Calculated properties

1. Ti2Co5NiAl4 (space group I4/mmm, no. 139): OFR2 near-Fermi-level density of states (DOS, window half-width ≈ 0.4 eV) 0.687 states/eV per atom
2. W3GaC2 (space group P63/mmc, no. 194), under biaxial strain of -2.4% in the (0001) plane, other dimensions fixed: LDA near-Fermi-level density of states (DOS, window half-width ≈ 0.4 eV) 0.605 states/eV per atom
3. Ta4NbV3Fe4 (space group P2/m, no. 10): PBEsol near-Fermi-level density of states (DOS, window half-width ≈ 0.4 eV) 1.180 states/eV per atom, Voigt–Reuss–Hill shear modulus 80.18 GPa, VRH Young's modulus 216.5 GPa, Poisson's ratio (Hill) 0.350, isotropic aggregate V_P 5.400 km/s, v_t (polycrystal) 2.595 km/s
4. YNiAl3 (space group Pnma, no. 62), +1.5% uniaxial deformation along [010]: PBEsol near-Fermi-level density of states (DOS, window half-width ≈ 0.4 eV) 0.450 states/eV per atom, strain energy per atom 1.923 meV/atom, σ (uniaxial, tension positive) 2.390 GPa
5. MnPd5As (space group P4/mmm), spins 120° spiral: PBEsol near-Fermi-level density of states (DOS, window half-width ≈ 0.4 eV) 0.437 states/eV per atom, largest on-site spin moment 3.959 μB
6. Hf3SnSe3Te5 (space group P3m1, no. 156), at a pressure of 3 GPa: r2SCAN near-Fermi-level density of states (DOS, window half-width ≈ 0.4 eV) 0.196 states/eV per atom
7. Sc5HfN6 (space group C2/m), -1% uniaxial strain along [100]: HSE06 near-Fermi-level density of states (DOS, window half-width ≈ 0.4 eV) 0.103 states/eV per atom
8. Rh4CuZnGa2 (space group P4/mmm, no. 123), ordered P4/mmm structure with 67% unlike-atom pairs: r2SCAN near-Fermi-level density of states (DOS, window half-width ≈ 0.4 eV) 0.649 states/eV per atom, relative energy vs. the P4/mmm ordering with 100% heteroatomic pairs 21.92 meV/atom
9. FeMnCo2Pt8 (space group P-31m), on the lattice of FeMnCo2Ni8: HISS near-Fermi-level density of states (DOS, window half-width ≈ 0.4 eV) 0.345 states/eV per atom, spin polarisation near the Fermi level -17.00 %, largest on-site spin moment 3.788 μB
10. Ba5Mg6 (space group P-6m2): HSE06 near-Fermi-level density of states (DOS, window half-width ≈ 0.4 eV) 0.891 states/eV per atom, Voigt–Reuss–Hill shear modulus 8.46 GPa, VRH Young's modulus 21.67 GPa, c11 29.13 GPa, c12 10.00 GPa, c13 8.70 GPa
11. Ti3Al3CN5 (space group P3m1, no. 156): LDA near-Fermi-level density of states (DOS, window half-width ≈ 0.4 eV) 0.186 states/eV per atom
12. Y3Rh2ZnAu2 (space group Ama2), +1.5% shear strain between [100] and [001]: BEEF-vdW near-Fermi-level density of states (DOS, window half-width ≈ 0.4 eV) 0.604 states/eV per atom
13. Pt2NiAgCo8 (space group P2/m, no. 10), -1% uniaxial deformation along [010]: PBEsol near-Fermi-level density of states (DOS, window half-width ≈ 0.4 eV) 1.081 states/eV per atom, spin polarisation near the Fermi level -63.84 %, largest on-site spin moment 1.766 μB, strain energy per atom 0.441 meV/atom, σ (uniaxial, tension positive) -1.304 GPa
14. Ir3WO8 (space group Immm, no. 71): r2SCAN (remark: doubtful) near-Fermi-level density of states (DOS, window half-width ≈ 0.4 eV) 0.349 states/eV per atom, spin polarisation near the Fermi level 24.07 %
15. ordered TaPdGe0.5Si0.5 (space group Pmc21, no. 26): r²SCAN+rVV10 near-Fermi-level density of states (DOS, window half-width ≈ 0.4 eV) 0.489 states/eV per atom
16. SnTiPtSe6 (space group P-31m, no. 162): vdW-DF near-Fermi-level density of states (DOS, window half-width ≈ 0.4 eV) 0.261 states/eV per atom
17. Zr2CrMnCo2 (space group Cmcm, no. 63), +3% isotropic strain within the (100) plane: LDA near-Fermi-level density of states (DOS, window half-width ≈ 0.4 eV) 1.367 states/eV per atom, spin polarisation near the Fermi level -6.72 %, largest on-site spin moment 1.274 μB
18. SnW2S8 (space group P-3m1): MS0 near-Fermi-level density of states (DOS, window half-width ≈ 0.4 eV) 0.380 states/eV per atom
19. Ag7Pd2Sn2Sb (space group P-3m1), at 12 GPa: MS2 near-Fermi-level density of states (DOS, window half-width ≈ 0.4 eV) 0.268 states/eV per atom
20. Co5Al4Ge (space group P4/mmm), spins alternating (100) planes: PBEsol near-Fermi-level density of states (DOS, window half-width ≈ 0.4 eV) 0.633 states/eV per atom, largest on-site spin moment 0.008 μB, energy relative to the ferromagnetically initialized state 7.24 meV per Co atom
21. Ta4VFe3 (space group I4/mmm): PBEsol near-Fermi-level density of states (DOS, window half-width ≈ 0.4 eV) 0.877 states/eV per atom, spin polarisation near the Fermi level 26.72 %, largest on-site spin moment 0.955 μB
22. PtPd5Ni6 (space group Pmm2): vdW-DF2 near-Fermi-level density of states (DOS, window half-width ≈ 0.4 eV) 1.663 states/eV per atom, spin polarisation near the Fermi level -47.48 %, largest on-site spin moment 0.740 μB
23. Mn14FeSn (space group Amm2, no. 38): PBEsol (remark: doubtful) near-Fermi-level density of states (DOS, window half-width ≈ 0.4 eV) 1.329 states/eV per atom, spin polarisation near the Fermi level 1.90 %, largest on-site spin moment 1.265 μB
24. Mg2Ru3O8 (space group C2/m, no. 12): PBEsol (remark: doubtful) near-Fermi-level density of states (DOS, window half-width ≈ 0.4 eV) 0.569 states/eV per atom, spin polarisation near the Fermi level -27.82 %, largest on-site spin moment 1.059 μB
25. Sc4CSeS2 (space group Cmme, no. 67): r²SCAN+D3(BJ)-ATM near-Fermi-level density of states (DOS, window half-width ≈ 0.4 eV) 0.350 states/eV per atom, energy per atom referenced to the I4/mmm atomic arrangement 13.60 meV/atom
26. Ag2CuSbSe4 (space group Fmm2, no. 42): HSE06 near-Fermi-level density of states (DOS, window half-width ≈ 0.4 eV) 0.138 states/eV per atom
27. Co (space group Fm-3m, no. 225), parallel spin alignment: r2SCAN near-Fermi-level density of states (DOS, window half-width ≈ 0.4 eV) 0.752 states/eV per atom, spin polarisation near the Fermi level -65.91 %, largest on-site spin moment 1.944 μB [experiment: Co (cubic close-packed (fcc), nanocrystalline, Fm-3m): ordered moment 1.8 μB (film, 21.6 nm, for Co, 300 K, SQUID magnetometry)]
28. MnCo2Pt9 (space group P4/mmm, no. 123): PBEsol near-Fermi-level density of states (DOS, window half-width ≈ 0.4 eV) 1.173 states/eV per atom, spin polarisation near the Fermi level -29.97 %, Voigt–Reuss–Hill shear modulus 105.8 GPa, VRH Young's modulus 279.4 GPa, c11 360.3 GPa, c12 207.3 GPa
29. MnH2 (space group I4/mmm, no. 139): r2SCAN (remark: not the ground state) near-Fermi-level density of states (DOS, window half-width ≈ 0.4 eV) 0.257 states/eV per atom, largest on-site spin moment 3.695 μB
30. VHf3S4Te4 (space group P3m1), +3.6% shear strain between [11-20] and [0001]: rVV10 near-Fermi-level density of states (DOS, window half-width ≈ 0.4 eV) 0.417 states/eV per atom, spin polarisation near the Fermi level 35.43 %, largest on-site spin moment 1.384 μB, strain energy per atom 0.723 meV/atom, tangential stress 0.230 GPa
31. Ni2Se3S (space group C2/m), +1.5% biaxial strain in the (010) plane, other dimensions held: r²SCAN+D3(BJ) near-Fermi-level density of states (DOS, window half-width ≈ 0.4 eV) 0.448 states/eV per atom, strain energy per atom 3.302 meV/atom, average in-plane stress (tensile positive) 2.140 GPa
32. C4H6Te4 (space group P21/c, no. 14): PBEsol+D3(BJ) near-Fermi-level density of states (DOS, window half-width ≈ 0.4 eV) 0.124 states/eV per atom